trigonal IrTe2 by r2SCAN+rVV10 -> volume per atom 24.4 Å³ per atom; vs experiment: IrTe2 (C2): volume = 23.77 Å³/atom (100 K, diffraction)
EuHg7GaP15 (Cm) by r2SCAN+rVV10 (remark: the magnetic order is undecided) -> net magnetization 0.29 μB per atom
triclinic Se16O31 (P1, triclinic) by G0W0@r2SCAN, before the exciton -> calculated fundamental gap from G0W0 without electron–hole interaction 2.54 eV
rhombohedral Ba4CuZn3Si19 (R3c, rhombohedral) by r2SCAN meta-GGA -> volume per atom 21.0 Å³ per atom
tetragonal CuIn2AsTe2 (I-4m2, tetragonal) by the study of doping limits (r2SCAN+rVV10, against HSE06's band edges) -> n-type dopability limit below the conduction-band minimum (CBM) -0.13 eV, p-type pinning level E_pin − E_VBM -0.06 eV, larger of the n-type and p-type doping limits -0.06 eV
monoclinic Ta4W4CuCd (C2/m, monoclinic) by r2SCAN meta-GGA -> ρ 16.26 g/cm3, cohesive energy 6.88 eV/atom, density of states at the Fermi level 0.603 per eV per atom
trigonal PtGe2Te2I2Cl2 (P-3m1, trigonal), Cu-for-Ge substitution by a hydrogen-like model (on r2SCAN+rVV10's band mass) (remark: a hydrogen-like estimate) -> Cu acceptor binding energy measured from the VBM 0.01 eV, depth ΔE of the deepest defect level from the closer of Ec and Ev 0.01 eV
triclinic Ag15Cd8MoSi8Te8Se24 (P1, triclinic) by r2SCAN+rVV10 -> volume per atom 26.4 Å³ per atom
cubic MgTiPt2 (Fm-3m, cubic) by DFT (PBEsol) -> formation enthalpy -0.83 eV/atom
orthorhombic Cs2HgCl4 (Pnma, orthorhombic), (0 1 1) facet by r2SCAN+rVV10 -> surface energy per unit area 0.22 J m⁻²
orthorhombic Ba10La2Cu3O6N6 (Immm, orthorhombic) by r2SCAN meta-GGA -> formation enthalpy -1.59 eV/atom
CrOCl (Pmmn) by r2SCAN+U+rVV10 -> exfoliation energy per unit area 15.2 meV/Å²
LuSbO3 (Pnma) by r2SCAN meta-GGA -> net magnetization 0.00 μB per atom
Ba2SiTe2S2 (P21/m) by r2SCAN meta-GGA -> high-frequency dielectric constant ε∞ (r2SCAN) 5.52
hexagonal KNbS2 (P6_3/mmc, hexagonal) by the study of doping limits (r2SCAN, against HSE06's band edges) -> p-type pinning level E_pin − E_VBM -2.43 eV, n-type dopability limit below the conduction-band minimum (CBM) 1.31 eV
orthorhombic CeZr2N4 (Pnma, orthorhombic) by r2SCAN meta-GGA -> net magnetization 0.00 μB per atom